Simulation summary

Crystal & Symmetry & System & lab value & Method & Remark & Result \\
\hline
Zr2MoGe2 & P4/mbm & - & - & r2SCAN meta-GGA & - & mean atomic volume 17.9 Å3/atom \\
(100) ordered Cd0.6Zn0.4Te surface & I-4m2 & 4.5 Å thick layer & Cd0.6Zn0.4Te (alloy, F-43m): band gap 1.84 eV (film, 4.5 K, exciton photoluminescence plus binding energy) & HISS & - & calculated band gap E_g 3.09 eV \\
La2MnAu3Ge4 & P-4m2 & neutral Ge-on-Au antisite (4-fold site), 30-atom cell, from the pure elements & - & vdW-DF-C09 & doubtful: it includes the strain energy of another functional's geometry & defect formation enthalpy ΔH_f 1.08 eV \\
CuPtCo2O4 & P2/m & - & - & r2SCAN meta-GGA & - & density of states N(E) averaged over approximately E_F ± 0.4 eV 0.239 states/eV per atom; mixing enthalpy with respect to R-3m PtCoO2 and R-3m CuCoO2 27.18 meV atom⁻¹ \\
ZrNbGa & P4/nmm & (100) surface, 9.6 Å film & - & DFT (PBEsol) & - & density of states N(E) averaged over approximately E_F ± 0.2 eV 0.944 states/eV per atom \\
L12 Pt3In & - & Cd(Pt) center, sublattice concentration 1/24 & - & r2SCAN+rVV10+SOC & - & substitution energy E_sub -0.12 eV \\
(001) Ba2Se3 surface & P-1 & 6.5 Å thick layer & - & r2SCAN meta-GGA & - & specific surface energy 0.29 J m⁻² \\
Zr4MnRh3 & P4/mmm & - & - & DFT (PBEsol) & - & bulk modulus B 178 GPa \\
ordered Cs0.5Rb0.5MgBi & P4mm & - & - & r2SCAN meta-GGA & - & calculated max. energy gap near E_F 0.867 eV; calculated energy of the lowest unoccupied state relative to the highest occupied state 0.867 eV \\
Y3RhPd2Sn3 & P31m & Bi(Sn) center, sublattice concentration 1/9 & - & r2SCAN meta-GGA & - & a-axis length 7.529 Å; lattice constant c 3.964 Å; average of the 12 shortest interatomic distances from the doping site 3.173 Å; volume change per atom 1.022 % \\
ordered Sn0.5Ge0.5In2Te4 & P2/m & - & - & DFT-LDA & - & calculated band gap E_g 0.00 eV \\
(001) Ti2NbCo3 surface & Imma & 17.6 Å thick layer & - & DFT (PBEsol) & - & calculated band gap E_g 0.00 eV \\
Hf2Co4Ga3 & C2/m & (010) surface, 4.3 Å film & - & r2SCAN meta-GGA & doubtful: it includes the strain energy of another functional's geometry & specific surface energy 1.70 J m⁻² \\
SnSi3CGe3 & Amm2 & - & - & MS-PBEl & - & density of states N(E) averaged over approximately E_F ± 0.4 eV 0.247 states/eV per atom \\
ordered In0.5Ga0.5Te & P-3m1 & freestanding sheet, 2 layers thick & - & optB88-vdW & - & valence band maximum below the vacuum level 5.12 eV \\
MgRhCu2 & P4/mmm & v(Cu)^{0} center, periodic cell with 32 atoms & - & r2SCAN meta-GGA & - & avg. 1NN radial relaxation around the defect (+ outward, − inward) -0.015 Å; largest displacement of a host atom 0.125 Å \\
Hf4Pt3Au & Pm & Hg(Au) center, sublattice concentration 1/4 & - & MS0 & doubtful: it includes the strain energy of another functional's geometry & substitution energy E_sub 1.11 eV \\
La4As2SbBi & P2/m & v(La)^{0} center (next to 3 As, 1 Bi and 2 Sb), 32-atom supercell, elemental reference states & - & MACE-MPA-0 (machine-learned potential) & - & defect formation enthalpy ΔH_f 4.92 eV \\
(110) ScTaRuFe surface & F-43m & 8.7 Å thick layer & - & DFT (PBEsol) & - & mean nearest-neighbor separation 2.547 Å; extent of the slab's atomic coordinates along the surface normal 7.090 Å; minimum interatomic distance 2.481 Å \\
ordered Hf0.5Zr1.5AlC & P3m1 & Al(i)^{0} center, 32-atom supercell, elemental reference states & - & PET-OMAD-S (machine-learned potential) & - & defect formation enthalpy ΔH_f -0.55 eV \\
(110) BaYAgSe3 surface & Cmcm & 8.1 Å thick layer & - & vdW-DF3-opt2 & - & EA 3.19 eV \\
CaBiAsO6 & P312 & - & - & HSE06 hybrid DFT & - & calculated band gap E_g 3.18 eV \\
ScNi5Ga7 & Imm2 & Si(Ga) center (next to 7 Ga, 6 Ni and 1 Sc), 7.14% Si-doped & - & HISS & doubtful: the average over energy may be far from the value at the Fermi level itself, and can even change the other way & density of states N(E) averaged over approximately E_F ± 0.4 eV 0.302 states/eV per atom \\
(10-10) ordered Sc0.5Ga0.5N surface & R-3m & 4.5 Å thick layer & - & HSE06 hybrid DFT & - & valence band maximum below the vacuum level 3.32 eV \\